First-principles data

According to GGA-PBEsol, MgAgAs-type LuNiSb has a νH of 0.240, a longitudinal wave speed cL in a polycrystal of 4.452 km/s, a transverse elastic wave velocity in the polycrystal of 2.604 km/s and a ΘD (elastic) of 318.3 K. Experiment gives it a longitudinal speed of sound of 4.5 km/s (polycrystal, 295 K, ultrasonic pulse measurement) and a transverse speed of sound of 2.585 km/s (polycrystal, 295 K, ultrasonic pulse measurement).